HSE06 gives CoNi3Se4 (P-43m) (remark: doubtful) a calculated E_gap of 0.00 eV. TPSS predicts that ordered CdMnS0.5Se1.5 (P1) (+2.4% uniaxial deformation along [001]) has a calculated E_gap of 1.34 eV. In the lab, unstrained LuVO4 (I41/amd) shows a band gap of 3.8 eV (single crystal). HSE06 predicts that scheelite-type LuVO4 (I4_1/a) (shear strain of +1.5% between the [001] and [100] directions) has a calculated E_gap of 4.14 eV. r2SCAN+D3(BJ) predicts that C3H5N9 (P-1) (biaxial ε∥ = -2%, (001) plane) has a calculated E_gap of 3.53 eV. HSE06 gives Hf2PdO (Cmcm) a calculated E_gap of 0.00 eV. MS1 predicts that Zr3In (P63/mmc) has a calculated E_gap of 0.00 eV. In experiments on BiSCl (Pnma), the band gap is 1.9 eV (powder). r2SCAN+D3(BJ) gives demicheleite-(Cl) (BiSCl) (Pnma) a calculated E_gap of 2.16 eV. DD-RSH-CAM gives HfAl2F8 (C2/m) a calculated E_gap of 5.83 eV. PBEsol predicts that Mn4Fe7RhSi4 (P-43m) has a calculated E_gap of 0.00 eV. HSE06 gives MgSrCaFeO6 (F-43m) a calculated E_gap of 0.00 eV. As measured, NiSb2O6 (tetragonal trirutile, P42/mnm) has a band gap of 3.2 eV (powder, nanostructure, UV-vis absorption). r2SCAN gives NiSb2O6 (Cmmm) a calculated E_gap of 0.00 eV. HSEsol gives ordered Mg0.25Zn0.75Se (Pm) a calculated E_gap of 2.45 eV. r2SCAN predicts that ZrMoCN (R3m) has a calculated E_gap of 0.00 eV. SCAN predicts that Rh4Ir2In2BC (I4/mmm) (on the lattice of Rh4Ni2In2BC) has a calculated E_gap of 0.00 eV. HSE06 predicts that Cs2AuI3Br2 (P-1) has a calculated E_gap of 0.65 eV. HSE06 predicts that In3P2As (I-4m2) has a calculated E_gap of 1.03 eV.